Simulation summary

formula, space group, method, remark, ΔHf [eV atom⁻¹], measured
TiSi, Cmmm, PBEsol, doubtful: it includes the strain energy of another functional's geometry, -0.6, TiSi (Pnma): formation enthalpy -145 kJ/mol (direct reaction calorimetry)